Simulation summary

compound & space group & expt. & theory & G [GPa] & Young's modulus [GPa] \\
\hline
Sc$_{2}$O$_{3}$ & Pna2$_{1}$ & Sc2O3 (Ia-3): shear modulus = 90.5 GPa (on a polycrystal), Young's modulus = 225 GPa (ceramic) & DFT (r2SCAN) & 51 & 138 \\
Cs$_{2}$W$_{3}$Mo$_{3}$Se$_{3}$S$_{3}$ & P$\bar{6}$ & - & r²SCAN+rVV10 & 20 & 52 \\
CdIr2Se4 & P-3m1 & - & DFT (r2SCAN) & 19 & 52 \\
NbCuSi & Pnma & - & DFT (r2SCAN) & 105 & 266 \\
InSiAsS & R3m & - & r²SCAN+rVV10 & 22 & 54 \\
CoPdH$_{2}$ & C2/m & - & DFT (r2SCAN) & 41 & 111 \\
Mg$_{2}$ScS$_{3}$ & P$\bar{3}$m1 & - & r²SCAN+rVV10 & 60 & 148 \\
Hf$_{2}$N & P$\bar{3}$m1 & - & DFT (r2SCAN) & 111 & 279 \\
PbHgSe$_{2}$ & P3m1 & - & r²SCAN+rVV10 & 11 & 32 \\
BeTaTe & Cmcm & - & DFT (r2SCAN) & 29 & 70 \\
Cu$_{3}$ZnS$_{3}$Cl & R3m & - & DFT (r2SCAN) & 17 & 46 \\
tetragonal TlInTe2 & I4/mcm & - & r²SCAN+rVV10 & 16 & 40 \\
SrPb$_{2}$Ge$_{2}$O$_{7}$ & R$\bar{3}$c & - & DFT (r2SCAN) & 26 & 65 \\
RbTe$_{2}$O$_{6}$ & C2/m & - & DFT (r2SCAN) & 64 & 156 \\
CaAs$_{2}$O$_{6}$ & P$\bar{3}$1m & - & DFT (r2SCAN) & 73 & 184 \\
PrNi$_{2}$B$_{2}$C & I4/mmm & - & DFT (r2SCAN) & 76 & 200 \\
Rh$_{6}$VO$_{4}$(PO$_{4}$)$_{5}$ & Amm2 & - & DFT (r2SCAN) & 76 & 192 \\
InS & C2/m & - & DFT (r2SCAN) & 11 & 28 \\
InPb$_{3}$Bi & Cm & - & r²SCAN+rVV10 & 9 & 24 \\
Ba$_{3}$Bi$_{4}$O$_{12}$ & Im$\bar{3}$m & - & r²SCAN+rVV10 & 76 & 190 \\
Na$_{3}$Se$_{4}$ & P1 & - & r²SCAN+rVV10 & 11 & 28 \\
Li$_{3}$AuZnAlAs$_{3}$ & C222$_{1}$ & - & DFT (r2SCAN) & 43 & 106 \\
HoNa2F5 & C222, no. 21 & - & DFT (r2SCAN) & 27 & 70 \\
K4Cu3O2(BO3) & Pmmn & - & r²SCAN+U & 13 & 33 \\
Ca$_{6}$Ti$_{3}$Ta$_{5}$N$_{14}$ & P2/m & - & DFT (r2SCAN) & 158 & 383 \\
MoOsB4 & Pmma & - & DFT (r2SCAN) & 267 & 629 \\
K$_{2}$Sb$_{4}$S$_{7}$ & C2/c & - & r²SCAN+rVV10 & 12 & 30 \\
spinel MgAl$_{2}$S$_{4}$ & - & - & r²SCAN+rVV10 & 39 & 103 \\
half-Heusler TiNiPb & F-43m & - & DFT (r2SCAN) & 62 & 159 \\
AlNbO3 & P-6m2 & - & r²SCAN+rVV10 & 139 & 353 \\
Sc4S3 & R-3m & - & DFT (r2SCAN) & 50 & 128 \\
La2YMg2 & I4/mmm & - & DFT (r2SCAN) & 23 & 57 \\